At the HSE06 hybrid DFT level, a (010) film of Pt₅In intermetallic (slab thickness ca. 8 Å, Miller indices {110} in the underlying cubic lattice, Au substitution at the outermost Pt positions) shows a work function φ of 4.9 eV. At the r2SCAN meta-GGA level, Hf_Sc (10-fold site) in Sc₃Pd₂ intermetallic (R3̄) (1 out of 18) shows a length of lattice vector a of 8.232 Å, a c-axis length of 15.34 Å, an average of the 10 shortest interatomic distances from the doping site of 3.003 Å and a volumetric strain based on volume per atom of -0.062 %. According to TM, In₂Ga₆AsPBi₆ (Imm2) (remark: doubtful: it includes the strain energy of another functional's geometry) has a mixing energy relative to InGa₃AsBi₃ and InGa₃PBi₃ in the Amm2 structure of 0.282 meV per atom. According to r2SCAN meta-GGA, a (100) slab of WPt₂Ni intermetallic (I4/mmm) (5.7 Å thick) has an average distance from each atom to its closest neighbor of 2.604 Å, a height difference between the highest and lowest nuclei in the film of 3.836 Å and a shortest nearest-neighbor distance of 2.566 Å. According to PET-OMat-S (machine-learned potential), ScTiPd₂ intermetallic (P4/mmm) has a Hill-averaged shear modulus GH of 30.93 GPa, an E_VRH of 85.50 GPa, a C11 of 144.0 GPa, a C12 of 110.5 GPa, a C13 of 108.5 GPa and a C33 of 144.6 GPa. At the BEEF-vdW level, As_S (site 5 of 7) in HfSn₃S₇Se (Cm) (1 out of 14) (remark: doubtful: it includes the strain energy of another functional's geometry) shows a ΔE_sub of 1.9 eV. According to MS0, Ag_Ca in Ca₂SiS₄ (Fddd) (1 out of 8) (remark: doubtful: it includes the strain energy of another functional's geometry) has a ΔE_sub of 5.4 eV. At the DFT-LDA level, a (101̄0) slab of Y₃Cu₂In₃ intermetallic (P6̄2m) (12.9 Å thick) shows a work function φ of 3.7 eV. At the r2SCAN+rVV10 level, NbS2 (R-3m) shows a theoretical band-gap energy of 0.0 eV. Measurements on NbS2 (P63/mmc) find a band gap of 0 eV (a metal, no gap). According to HLE16, B₅P₂AsSb₂ (P1) has a conduction-band effective mass of 0.33 m_e. At the HSE06 hybrid DFT level, Zn_Ga⁰ (next to 2 N) in Zn₃Ga₂Si₃N₈ (Cmm2) (periodic cell with 32 atoms) shows a theoretical HOMO-LUMO gap of 0.000 eV. At the DFT (PBEsol) level, a neutral Rh-on-Nb antisite (site 5 of 5) in TaNb14Rh (P4/mmm) (32-atom cell) shows a density of electronic states g(E) within roughly 0.4 eV on either side of the Fermi level of 1.007 states/eV per atom. At the r2SCAN meta-GGA level, a (010) slab of Pb₂SeTe (C2/m) (4.4 Å thick) shows an electron affinity of 3.3 eV. According to DD-r2SCANH, KHS (Pmc2₁) has a 50th-percentile optical transition energy of 11.68 eV. At the r2SCAN meta-GGA level, Sn_S⁰ in PbSnSSe (P2/m) (periodic cell with 32 atoms) shows a mean outward relaxation of the nearest neighbours around the defect of 0.028 Å and a greatest distance moved by any host atom of 0.236 Å. According to DFT (PBEsol), a (110) slab of Mg₂Hf₂Ti intermetallic (I4/mmm) (8.5 Å thick) has a work function φ of 3.8 eV. According to DFT (PBEsol), lanthanum zinc aluminum germanide (La₂Zn₃AlGe₄) (P4̄m2) has an incompressibility of 79 GPa. At the DFT (PBEsol) level, a (110) slab of Pt (I4/mmm) (7.1 Å thick) shows a work function φ of 5.8 eV. As measured, Pt (Fm-3m) has a work function of 5.4 eV ((110) face). According to HSE06+D3(BJ), Bi4As2S3 (P-3m1) has a theoretical largest energy gap near the Fermi level of 0.932 eV and a theoretical HOMO-LUMO gap of 0.932 eV. According to DFT-LDA, Pd_Pt⁰ in Sc₅PtPd₂ intermetallic (Fmmm) (periodic cell with 32 atoms) has a density of electronic states g(E) within roughly 0.4 eV on either side of the Fermi level of 1.200 states/eV per atom. According to BEEF-vdW, a (010) slab of Ca₂GaAl₂ intermetallic (C2/m) (8.9 Å thick) has a density of electronic states g(E) within roughly 0.2 eV on either side of the Fermi level of 0.631 states/eV per atom. According to DFT-LDA, the (100) surface of MgGaAs (C2) (14.8 Å film) has an electron affinity of 4.5 eV. According to r2SCAN meta-GGA, Sn_Sb in GaAl₂P₂Sb (Imm2) (1 out of 5) has a ΔE_sub of 1.3 eV. At the HISS level, the (001) surface of HfNb2Sb (Cmcm) (3.6 Å film) (remark: doubtful: it includes the strain energy of another functional's geometry) shows a surface energy of 2.1 J m⁻².